{"formula": "Ga3InO6", "sg": "Cm", "case": "-2% isotropic strain within the (010) plane", "xc": "GGA-PBE", "mean electron effective mass [electron masses]": 0.21}
{"formula": "FeVSb", "sg": "F-43m", "xc": "LDA (VWN)", "theoretical smallest direct gap [eV]": 0.915}
{"formula": "WS2", "sg": "P63/mmc", "case": "under biaxial strain of +2.4% in the (0001) plane, other dimensions fixed", "xc": "PBE+D3(BJ)", "energy relative to the unstrained cell [meV/atom]": 17.68, "mean in-plane stress, positive in tension [GPa]": 6.696}
{"formula": "HfTiV4H8", "sg": "I-4", "case": "at 8 GPa", "xc": "r²SCAN", "density of states within about 0.4 eV of the Fermi level [states/eV per atom]": 0.448}
{"formula": "TaRu2VO8", "sg": "Cmm2", "xc": "SevenNet-0 (machine-learned potential)", "volume [Å³ per atom]": 11.1}
{"formula": "HfLi2F6", "sg": "P-31m", "xc": "HSE06@PBE", "theoretical band gap [eV]": 10.10}
{"formula": "PbCdTe2", "sg": "P4/mmm", "case": "at a pressure of 4 GPa", "xc": "GGA-PBEsol", "theoretical band gap [eV]": 0.00}
{"formula": "spinel Si3N4", "xc": "GGA-PBE", "volume [Å³ per atom]": 8.5, "observed": "Si3N4 (P63/m): volume = 10.39 Å³/atom (200 K, diffraction)"}
{"formula": "MoNbS4", "sg": "R3m", "xc": "GFN1-xTB (tight binding)", "bulk modulus [GPa]": 53}
{"formula": "ZnSe", "sg": "R3m", "xc": "mBJ", "hole mass (harmonic mean over directions) [m_e]": 0.434, "observed": "ZnSe (zincblende, F-43m): hole mass = 0.6 m_e (300 K)"}
{"formula": "Ti2ZrBa3O9", "sg": "Pmm2", "xc": "GGA-PBE", "mean electron effective mass [electron masses]": 0.77}
{"formula": "Ti2ZrPb3O9", "sg": "P4/mmm", "xc": "LDA", "theoretical band gap [eV]": 1.51}
{"formula": "PbF2", "sg": "Fm-3m", "xc": "GGA-PBEsol", "remark": "without LO-TO splitting", "highest zone-center phonon frequency [cm⁻¹]": 251, "observed": "highest zone-centre phonon = 257 cm⁻¹ (300 K, Raman scattering)"}
{"formula": "HfMoC2O8", "sg": "I-4m2", "case": "at 1.5 GPa", "xc": "GGA-PBEsol", "lattice constant a [Å]": 6.380, "lattice constant c [Å]": 5.332, "density [g/cm³]": 6.526, "mean distance to the nearest neighbour [Å]": 1.508, "mean distance from the Mo site to its 8 nearest neighbours [Å]": 2.109}
{"formula": "Zr4CAs4", "sg": "I4/mmm", "case": "at a pressure of 0.5 GPa", "xc": "GGA-PBEsol", "lattice constant a [Å]": 4.633, "lattice constant c [Å]": 21.49, "density [g/cm³]": 4.872, "mean distance to the nearest neighbour [Å]": 2.500, "shortest distance from As to its first shell of neighbours [Å]": 2.585, "longest distance from As to its first shell of neighbours [Å]": 2.827}
{"formula": "Ba2MnMoO6", "sg": "Fm-3m", "case": "+4.5% biaxial strain in the (001) plane", "xc": "GGA-PBEsol", "largest spin moment on one atom [μB]": 3.900, "mean in-plane stress, positive in tension [GPa]": 5.848, "observed": "unstrained Ba2MnMoO6 (cubic rock-salt-ordered double perovskite, Fm-3m): ordered moment = 4.04 μB (powder, for Mn, neutron diffraction)"}
{"formula": "CdI2-type SnSe2", "case": "sheared by +1.8% between the [1-100] and [0001] axes", "xc": "GW (G0W0@PBE)", "theoretical smallest direct gap [eV]": 1.711, "observed": "unstrained SnSe2 (CdI2 type, P-3m1): smallest direct gap = 1.97 eV (single crystal, 77 K, allowed direct transitions, optical absorption edge)"}
{"formula": "Zr2SrCaO6", "sg": "P4/mmm", "xc": "r²SCAN", "density [g/cm³]": 4.778, "mean distance to the nearest neighbour [Å]": 2.231, "lattice constant a [Å]": 4.133, "lattice constant c [Å]": 8.264, "mean distance from the Zr site to its 6 nearest neighbours [Å]": 2.066}
{"formula": "MgAl3", "sg": "Cmmm", "case": "-3% biaxial strain in the (001) plane", "xc": "PBE+D4", "volume [Å³ per atom]": 16.7}
{"formula": "Al4W", "sg": "Cm", "case": "+0.5% isotropic strain within the (010) plane", "xc": "GGA-PBE", "theoretical band gap [eV]": 0.00}
{"formula": "L12 Ni3Ge", "xc": "r²SCAN+rVV10", "bulk modulus [GPa]": 222}
{"formula": "MgGeN2", "sg": "R3m", "case": "under biaxial strain of +2% in the (0001) plane, other dimensions fixed", "xc": "LDA", "remark": "doubtful; without LO-TO splitting", "highest zone-center phonon frequency [cm⁻¹]": 812}
{"formula": "ThCr2Si2-type KNi2Se2", "xc": "LAK", "density of states within about 0.2 eV of the Fermi level [states/eV per atom]": 1.170}
{"formula": "InGa3As2Sb2", "sg": "P3m1", "case": "+2.4% biaxial strain in the (0001) plane", "xc": "PET-MAD-S 1.6 (machine-learned potential)", "energy relative to the unstrained cell [meV/atom]": 10.55, "mean in-plane stress, positive in tension [GPa]": 2.499}
{"formula": "half-Heusler PtTiGe", "case": "+1% isotropic strain within the (111) plane", "xc": "r²SCAN", "energy relative to the unstrained cell [meV/atom]": 3.357, "mean in-plane stress, positive in tension [GPa]": 3.032}
{"formula": "WRb2I6", "sg": "Fm-3m", "xc": "WC+SOC", "density of states within about 0.2 eV of the Fermi level [states/eV per atom]": 0.984}
{"formula": "NbLaO4", "sg": "P-4m2", "case": "constrained to the YNbO4 lattice", "xc": "LDA", "mean electron effective mass [electron masses]": 0.76}
{"formula": "InI", "sg": "P63/mmc", "xc": "SCAN", "energy relative to the Cmcm structure [meV/atom]": 119.2}
{"formula": "FePt2Ni2", "sg": "Imm2", "xc": "r²SCAN+rVV10", "net magnetic moment [μB per atom]": 1.06}
{"formula": "Ba2NiCl4I2", "sg": "I4/mmm", "xc": "SCAN", "largest spin moment on one atom [μB]": 1.540}
{"formula": "Ga5InNSb5", "sg": "Pmm2", "xc": "LAK", "theoretical band gap [eV]": 0.00}
{"formula": "Zn3Mg2O5", "sg": "R-3m", "case": "-1% [11-20] uniaxial strain", "xc": "GGA-PBE", "lattice constant c [Å]": 37.34, "density [g/cm³]": 5.439, "mean distance to the nearest neighbour [Å]": 2.134, "shortest distance from Mg to its first shell of neighbours [Å]": 2.113, "longest distance from Mg to its first shell of neighbours [Å]": 2.151, "mean transverse strain [%]": 0.280}